Simulation summary

BaSr₂Sn₃O₉ (P4/mmm), +1.6% isotropic strain within the (001) plane by PET-OMAD-S+D3(BJ) (machine-learned potential) => volume 14 Å3/atom
Mg2SSe (P-4m2) by AM05 => volume 25 Å3/atom
AuCd (P-6m2) by PET-MAD-S 1.6 (machine-learned potential) (remark: doubtful: it relaxed to a cell whose proportions differ from the given one's by over 8%) => volume 19 Å3/atom; vs observed: AuCd (Pm-3m): volume = 18.30 Å³/atom (diffraction)
Sr₂BiNbO₆ (I4/m) by MACE-MPA-0 (machine-learned potential) => volume 15 Å3/atom
TaVN₂ (P6̄) by PET-OMat-S (machine-learned potential) => volume 11 Å3/atom
Heusler AuAgZn₂ by DFT-PBE => volume 16 Å3/atom; vs observed: volume = 15.60 Å³/atom (diffraction)
TaNb₆C₇ (R3̄m) by PET-MAD-S 1.6 (machine-learned potential) => volume 11 Å3/atom
tantalum(IV) selenide (Pa3̄) by r²SCAN+rVV10 => volume 21 Å3/atom; vs observed: TaSe2 (P63/mmc): volume = 21.67 Å³/atom (diffraction)